Computed values

formula	space group	case	experiment	method	volume [A^3/atom]
tetragonal La4Ni3O10	-	-1.6% biaxial strain in the (001) plane	unstrained La4Ni3O10 (Cmce): volume 12.16 Å³/atom (diffraction)	PET-OMat-S (machine-learned potential)	12.1
WZrS4	No. 187	+3% biaxial strain in the (0001) plane	-	PBE+D3(BJ)	20.3